{"formula": "L10 NiCu", "sg": "P4/mmm", "case": "+4.5% biaxial strain in the (100) plane, other dimensions held", "xc": "DFT-PBE", "minimum optical phonon frequency ω_min at the Γ point (imaginary modes negative) [cm-1]": 152.2}
{"formula": "MgSiN2", "sg": "P3m1", "case": "under biaxial strain of +1.5% in the (0001) plane, other dimensions fixed", "xc": "RPBE", "calculated VBM–CBM gap [eV]": 1.2, "expt.": "unstrained MgSiN2 (wurtzite-type superstructure, orthorhombic, Pna21): band gap 5.6 eV (powder, X-ray absorption and emission spectroscopy)"}